Calculated properties

| crystal | symmetry | case | method | remark | result | expt. |
|---|---|---|---|---|---|---|
| SiPb | P63/mmc | - | GGA-PBE | doubtful | mean magnitude of the group velocity on the Fermi surface 9.793 10⁵ m/s | - |
| In4AlN5 | C2/m | -2% biaxial strain in the (001) plane | PBE+D3 | - | calculated bandgap energy 0.6 eV | - |
| AuCuSn2 | R3 | +1% biaxial strain in the (0001) plane | r²SCAN | - | perpendicular strain ε_⊥ along the (0001) normal -0.614 % | - |
| protoenstatite (magnesium metasilicate) | - | -1.5% biaxial strain parallel to (010) | LDA | - | lattice parameter along the a axis 9.071 angstrom; lattice constant b 8.751 angstrom; unit cell dimension c 5.202 angstrom; crystallographic density D_x 3.230 g/cc; average nearest-neighbor distance 1.689 angstrom; shortest Mg nearest-neighbour distance 1.981 angstrom | MgSiO3 (Pbcn): a = 9.349, b = 8.929, c = 5.361 Å (diffraction, on the paper's own axes); unstrained MgSiO3 (protoenstatite, Pbcn): density 3.101 g/cm³ (X-ray density) |
| YLu3Fe4O12 | Pm | - | PBE+U | - | average volume per atom 11 Å³/atom | - |
| Hg3S2Se | C2 | - | MACE-MPA-0+D3(BJ) (machine-learned potential) | - | average volume per atom 25 Å³/atom | - |
| CdNiO2 | P3m1 | on the lattice of CdZnO2 | GGA-PBEsol | - | net spin moment 0.5 μ_B/atom | - |
| SnAl2GeO6 | R3 | -1.2% biaxial strain parallel to (0001) | MACE-MPA-0 (machine-learned potential) | - | energy relative to the unstrained structure 3.904 meV/atom; mean in-plane stress (negative in compression) -4.974 GPa | - |
| Bi2Se2Te | - | two-dimensional structure, -2% in-plane biaxial strain | LDA | - | E_vac − E_CBM 4.7 eV | - |
| germanium monosulfide | P6_3mc | - | MACE-MPA-0 (machine-learned potential) | doubtful: it includes the strain energy of another functional's geometry | total-energy difference E − E_Cmcm 126.9 meV/atom | - |
| ScInAl4N6 | Cm | - | GGA-PBEsol | - | ΔE_f -1.3 eV per atom | - |
| B2 CoAl | Pm-3m | -0.5% biaxial strain in the (001) plane | LDA | - | electronic DOS in a window of about ±0.2 eV centered on the Fermi energy 0.396 states/eV per atom; mean magnitude of the group velocity on the Fermi surface 3.404 10⁵ m/s; energy relative to the unstrained structure 0.597 meV/atom; mean in-plane stress (negative in compression) -1.802 GPa | - |